Calculated properties

Calculations on Ca2V2O5 (Pbam) (+2.4% uniaxial strain along [100]) with GGA-PBE (remark: not the ground state) yield a N(E) within ~0.4 eV of EF of 0.512 states/eV per atom, a spin polarization near the Fermi level of 66.24 %, a maximum spin magnetic moment on a single atom of 1.618 μB, a strain energy Es of 2.249 meV/atom and a stress along the uniaxial loading direction (positive for tension) of 2.371 GPa.

Calculations on Ta2W3CN4 (Amm2) (+0.5% uniaxial strain along [001]) with PET-MAD-S 1.6 (machine-learned potential) yield a volume per atom of 10.5 Å³/atom.

With PET-OMAD-S (machine-learned potential), we obtain for zinc-blende GaBi (F-43m) a volume per atom of 31.6 Å³/atom.

With PBE+D3(BJ), we obtain for WMo3S8 (P-6m2) (+1% biaxial strain in the (0001) plane) a strain energy Es of 3.052 meV/atom and an average in-plane normal stress (+ tensile, − compressive) of 2.771 GPa.

Calculations on OI-HfO2 (+0.8% biaxial strain in the (001) plane) with GGA-PBEsol yield a largest O–ligand distance in the first coordination shell of 2.213 angstrom and a (001) out-of-plane strain of -0.585 %.

With GGA-PBE, we obtain for Ga2Al2Sb3P (P3m1) (+1.5% biaxial strain in the (0001) plane) a computed E_gap of 0.00 eV.

Calculations on a sheet of Ge2SeTe (+2% uniaxial strain in its plane, at right angles to a shortest lattice vector) with PBE0@PBE yield an EA of 3.10 eV.

With GGA-PBEsol, we obtain for NiCuAl2 (P4/mmm) a directionally averaged resistivity–mean free path product of 10.05 10⁻¹⁶ Ω m², a ρλ perpendicular to the c-axis of 9.979 10⁻¹⁶ Ω m², an out-of-plane (c-axis) ρλ product of 10.19 10⁻¹⁶ Ω m², a polycrystalline Poisson's ratio ν (Hill average) of 0.306, a longitudinal wave speed cL in a polycrystal of 6.397 km/s and a transverse wave speed cT in a polycrystalline solid of 3.379 km/s.

Calculations on CoPt2Cu2 (R3m) (+1.5% uniaxial strain along [11-20]) with GGA-PBEsol yield a volume per atom of 13.0 Å³/atom.

With GGA-PBE, we obtain for Ag5CuSn2 (Pmm2) (-1.5% uniaxial strain along [100]) a volume per atom of 18.6 Å³/atom.

With r²SCAN, we obtain for InAl2Sb3 (I-4m2) (remark: without LO-TO splitting) an ω_max(Γ) of 329 cm⁻¹.

With GGA-PBE, we obtain for GeSi2N4 (Imma) a computed smallest direct gap of 1.912 eV.

Calculations on Pb2MgSn2Te5 (P4mm) with r²SCAN (remark: doubtful) yield a N(E) within ~0.2 eV of EF of 0.241 states/eV per atom.

With GGA-PBEsol, we obtain for δ′-Ti2N (-1.6% biaxial strain in the (001) plane) a N(E) within ~0.2 eV of EF of 0.386 states/eV per atom, a strain energy Es of 10.30 meV/atom and an average in-plane normal stress (+ tensile, − compressive) of -8.632 GPa.

With GGA-PBE, we obtain for rock-salt BaTe (Fm-3m) (+1.2% uniaxial strain along [001]) a volume per atom of 44.9 Å³/atom. In experiments on unstrained BaTe (Fm-3m), the volume is 42.62 Å³/atom (diffraction).

With r²SCAN, we obtain for InAgF2Cl2 (P4mm) (at 1 GPa) a N(E) within ~0.2 eV of EF of 0.184 states/eV per atom.

With LDA, we obtain for YScInN3 (I4mm) a computed E_gap of 0.58 eV.

Calculations on Y2HfSiO7 (Cm) (-0.5% uniaxial strain along [001]) with GGA-PBE (remark: doubtful) yield an orientationally averaged effective hole mass (harmonic average) of 1.693 m_0.

With MACE-MPA-0 (machine-learned potential), we obtain for MgLa2GeO6 (P4/mmm) (remark: without LO-TO splitting) an ω_max(Γ) of 705 cm⁻¹.

Calculations on SnGe5Si10 (P1) (-2.4% uniaxial strain along [010]) with GFN1-xTB (tight binding) yield a strain energy Es of 4.633 meV/atom and a stress along the uniaxial loading direction (positive for tension) of -2.681 GPa.

Calculations on Sc2GaAlO6 (Cm) (+1.5% uniaxial strain along [100]) with GGA-PBEsol yield an average electron effective mass of 0.57 m_0.

With PET-OMat-S (machine-learned potential), we obtain for SbInP2 (Cm) a formation energy from the elements of 0.11 eV atom⁻¹.

With r²SCAN, we obtain for Ba3In2O3Se3 (Imm2) a volumetric mass density of 5.490 g/cm³, a ⟨dNN⟩ of 2.459 angstrom, an a-axis length of 4.251 angstrom, a unit-cell edge length b of 5.064 angstrom, a unit-cell parameter c of 26.04 angstrom and an average Se-site bond length (first coordination sphere) of 2.679 angstrom.

With EAM (force field), we obtain for PtAu7 (Fm-3m) a longitudinal wave speed cL in a polycrystal of 3.238 km/s, a transverse wave speed cT in a polycrystalline solid of 1.205 km/s and a θD from the mean sound velocity of 159.2 K.

Calculations on ZrSiO4 (P2/c) (at 3 GPa) with GGA-PBE yield a computed E_gap of 3.45 eV. Experiment gives ZrSiO4 (body-centred tetragonal, I41/amd) at ambient pressure a band gap of 6.5 eV (approximate).

Calculations on Ca2LaFeO6 (R-3) (on the lattice of Sr2LaFeO6) with GGA-PBE yield a ⟨dNN⟩ of 2.069 angstrom and an average of the 6 shortest interatomic distances from the Ca site of 2.451 angstrom.

Calculations on Sn (Immm) with RPBE yield a computed E_gap of 0.00 eV. In experiments on Sn (α (gray tin)), the band gap is 0.0 eV.

Calculations on Zr2CN (C2/c) with GGA-PBE yield a volume per atom of 12.7 Å³/atom.

Calculations on ScBN2 (P4/mmm) (at 6 GPa) with SevenNet-0 (machine-learned potential) yield a volume per atom of 9.4 Å³/atom.

With revPBE, we obtain for rock salt AgF (remark: doubtful) a N(E) within ~0.2 eV of EF of 0.156 states/eV per atom.

With GGA-PBE, we obtain for Zr4Co7Ge6 (Im-3m) (-3% uniaxial strain along [001]) a volume per atom of 14.2 Å³/atom.

With GGA-PBE, we obtain for Pb3S2Se (Cmcm) a formation energy from the elements of -0.55 eV atom⁻¹.